## tetragonal NiRh<sub>2</sub>S<sub>4</sub> in I4<sub>1</sub>/amd, #141
r2SCAN meta-GGA results
lattice constant a: 6.828 Å
lattice constant c: 9.684 Å

## triclinic Y<sub>3</sub>Sc<sub>2</sub>AlPN<sub>5</sub> in P1, #1, dopants far apart
MS0 results
calculated widest gap near the Fermi level: 1.002 eV
calculated gap between filled and empty levels: 1.002 eV

## trigonal ordered SnS<sub>0.8</sub>Se<sub>1.2</sub> in P3m1, #156
r2SCAN+rVV10 results
calculated widest gap near the Fermi level: 0.726 eV
calculated gap between filled and empty levels: 0.726 eV
experiment: SnS0.8Se1.2 (alloy, P-3m1): optical gap = 1.53 eV (300 K, piezoreflectance)

## orthorhombic Y<sub>4</sub>CoGa<sub>3</sub> in Pmm2, #25, neutral cobalt antisite on the gallium site (site 2 of 3), 32-atom cell, chemical potentials of the pure elements
r2SCAN meta-GGA results
defect formation energy: 1.84 eV

## beta-Nb<sub>2</sub>C (11-20) surface in P-31m, #162, 5.4 Å thick film
HISS results
calculated band gap: 0.00 eV
experiment: bulk NbC0.5 (alloy, orthorhombic): band gap = 0 eV (a metal, no gap)

## monoclinic PbSnSTe (010) surface in P2<sub>1</sub>/m, #11, 8.6 Å thick film
LAK results
remark: doubtful: it includes the strain energy of another functional's geometry
surface energy: 0.06 J/m²

## Magnéli phase Ti<sub>6</sub>O<sub>11</sub> in P-1, #2
HSE06 hybrid DFT results
largest spin moment on one atom: 0.594 μB

## rhombohedral Pb<sub>4</sub>GeTe<sub>5</sub> (11-20) surface in R-3m, #166, 8.9 Å thick film
HSE06 hybrid DFT results
calculated band gap: 1.29 eV

## monoclinic ordered Ta<sub>1.25</sub>Nb<sub>0.75</sub>C in Cm, #8
DFT (PBEsol) results
density of states within about 0.4 eV of the Fermi level: 0.366 states/eV per atom

## CoCu7 in I4/mmm
PBEsol+DMFT results
largest lasting moment of a d shell in the paramagnet: 1.129 μB
largest instantaneous moment of a d shell: 1.643 μB

## tetragonal YbCu<sub>2</sub>Si<sub>2</sub> in I4/mmm, #139
HSE06 hybrid DFT results
density of states within about 0.2 eV of the Fermi level: 0.266 states/eV per atom

## TaNb2 in Cmmm, neutral Ta-on-Nb antisite (next to 4 Nb and 4 Ta), 24-atom cell
HSE06 hybrid DFT results
density of states within about 0.4 eV of the Fermi level: 1.141 states/eV per atom

## monoclinic Ca<sub>2</sub>AgGaN (010) surface in P2<sub>1</sub>/m, #11, 5.4 Å thick film
r2SCAN+SOC results
remark: doubtful: it includes the strain energy of another functional's geometry
surface energy: 1.02 J/m²

## monoclinic LaAg<sub>6</sub>Al<sub>6</sub> in C2/m, #12, neutral lanthanum self-interstitial, supercell of 26 atoms
r2SCAN meta-GGA results
density of states within about 0.4 eV of the Fermi level: 0.338 states/eV per atom

## YGa5Al in P4/mmm, neutral Ga-on-Y antisite, 28-atom cell, from the pure elements
DFT-LDA results
remark: doubtful: it includes the strain energy of another functional's geometry
defect formation energy: 2.67 eV

## monoclinic Sn<sub>5</sub>Ge<sub>4</sub>Si<sub>3</sub> in Pm, #6
MS-B86bl results
calculated gap between filled and empty levels: 0.000 eV

## trigonal Cd<sub>2</sub>ZnS<sub>2</sub>Se in P3m1, #156, neutral fluorine in an interstitial position, 24-atom cell, chemical potentials of the pure elements
DFT-LDA results
remark: doubtful: it includes the strain energy of another functional's geometry
defect formation energy: -2.12 eV

## SrTeO4 in I41/a, neutral H interstitial, 24-atom cell
DSH results
calculated gap between filled and empty levels: 2.975 eV
net spin moment of the cell: 1 μB
largest spin moment on one atom: 0.243 μB

## trigonal Co<sub>7</sub>Ag<sub>5</sub>Cu<sub>2</sub> in P3m1, #156
DFT (PBEsol) results
density of states within about 0.4 eV of the Fermi level: 0.755 states/eV per atom
spin polarisation near the Fermi level: -56.46 %
largest spin moment on one atom: 1.771 μB

## orthorhombic AuSbTe<sub>2</sub> in Cmmm, #65, bismuth-for-tellurium substitution, 1/16 substitution
PET-MAD-S 1.6 (machine-learned potential) results
substitution energy: 0.18 eV

## triclinic SnSi<sub>4</sub>CGe<sub>4</sub> in P1, #1
r2SCAN meta-GGA results
calculated band gap: 0.53 eV

## triclinic Cd<sub>4</sub>Zn<sub>2</sub>S<sub>3</sub>Te<sub>3</sub> in P1, #1, bismuth-for-cadmium substitution (site 3 of 4), 1/8 substitution
PET-OMAD-S+D3(BJ) (machine-learned potential) results
substitution energy: 1.47 eV

## monoclinic Cd<sub>2</sub>ZnWO<sub>6</sub> in P2<sub>1</sub>/c, #14
DFT (PBEsol) results
mean electron mass: 0.70 electron masses

## tetragonal MgCo<sub>4</sub>Sn<sub>6</sub> (001) surface in I-42m, #121, 14.0 Å thick film
DFT-LDA results
density of states within about 0.2 eV of the Fermi level: 0.579 states/eV per atom